{"formula": "cubic Y3FeSb", "sg": "Pm-3m", "xc": "HSE", "calculated band gap [eV]": 0.00}
{"formula": "rhombohedral InGaPSb", "sg": "R3m", "case": "+3.6% [0001] uniaxial strain", "xc": "PET-OMat-S (machine-learned potential)", "lowest optical phonon at the zone centre (negative if imaginary) [cm⁻¹]": 33.93}
{"formula": "wurtzite GaN", "sg": "P63mc", "case": "-2.4% uniaxial strain along [1-100]", "xc": "r²SCAN", "volume [Å³/atom]": 11.3, "observed": "unstrained GaN (P63mc): volume 11.52 Å³/atom (diffraction)"}
{"formula": "rhombohedral Ni3In2Te2", "sg": "R-3m", "xc": "SevenNet-0 (machine-learned potential)", "formation energy [eV/atom]": -0.24}